mBEEF run on HfNbPtSe6 (space group P3m1) finished: computed VBM–CBM gap = 0.00 eV
HSE06 run on cubic barium fluoride, CaF2-type starting structure finished: computed VBM–CBM gap = 8.74 eV; vs experiment: band gap = 11.0 eV (cubic fluorite)
DSH run on NbVO5 (space group Pmn21), +1.6% biaxial strain in the (001) plane finished: computed VBM–CBM gap = 4.45 eV
EV93 run on copper(I) tetracyanoborate (space group P-43m), uniaxial strain ∥ [001]: -4.5% finished: computed VBM–CBM gap = 3.17 eV
HISS run on Nb2CdCl6 (space group C2/m) finished: computed VBM–CBM gap = 0.00 eV
r2SCAN run on BaFeZnF6 (space group P312) (remark: doubtful: the run may have ended in a false, metastable or unconverged electronic or spin state) finished: computed VBM–CBM gap = 1.02 eV
r2SCAN run on Pb2Nb2O7 (space group C2/m), on the lattice of Sn2Nb2O7 finished: computed VBM–CBM gap = 2.79 eV
PBEsol+DMFT run on Ni2PdS4 (space group Cmmm), 12 GPa finished: computed VBM–CBM gap = 0.00 eV
HISS run on Lu4Al3N7 (space group R3m) finished: computed VBM–CBM gap = 1.65 eV
r2SCAN run on Mg3BN3 (space group P4/mmm) finished: computed VBM–CBM gap = 0.66 eV
r2SCAN run on Na2ZnSiS4 (space group I-4), at the lattice parameters of Na2ZnSiSe4 finished: computed VBM–CBM gap = 3.20 eV
HSE12s run on InAl2 (space group R-3m) finished: computed VBM–CBM gap = 0.00 eV
HSE06 run on MoFe3Si2 (space group P4/mmm), +1.6% uniaxial strain along [001] finished: computed VBM–CBM gap = 0.00 eV
OFR2 run on HfTaZn2 (space group P4/mmm) finished: computed VBM–CBM gap = 0.00 eV
HSE12s run on HfAgNiAl (space group P63mc) finished: computed VBM–CBM gap = 0.00 eV
TM run on Sr2TiRuO6 (space group I4/m), at 5 GPa finished: computed VBM–CBM gap = 0.00 eV
HSE06 run on HfZr2TiO8 (space group I-42m), ε_biax = +2% in the (001) plane, all other strains zero finished: computed VBM–CBM gap = 5.14 eV
mBEEF run on gahnite (zinc aluminate), uniaxial strain ∥ [110]: -1.5% finished: computed VBM–CBM gap = 4.88 eV
HSE06 run on Ta3W2Nb (space group P4/mmm) finished: computed VBM–CBM gap = 0.00 eV
LDA run on Na2SrSbH (space group P4/mmm), on the lattice of Na2CaSbH (remark: doubtful: the gap is so narrow that the bands may be crossed or inverted) finished: computed VBM–CBM gap = 0.03 eV
HSE06 run on lutetium oxysulfide (space group P-3m1) finished: computed VBM–CBM gap = 4.19 eV; vs experiment: band gap = 4.48 eV (powder, diffuse reflectance)
HSE06 run on BeAg2SiS4 (space group I-42m) finished: computed VBM–CBM gap = 2.75 eV
r2SCAN run on LaCuSb (space group I41md) finished: computed VBM–CBM gap = 0.00 eV
HSE12s+SOC run on TaNbPt (space group Fmmm), at the lattice parameters of TaNbCo finished: computed VBM–CBM gap = 0.00 eV